When rock-salt SnSe (space group Fm-3m) is calculated with vdW-DF3-opt2, the mean atomic volume is 27 A^3/atom. In the lab, it shows a volume of 27.27 Å³/atom (diffraction).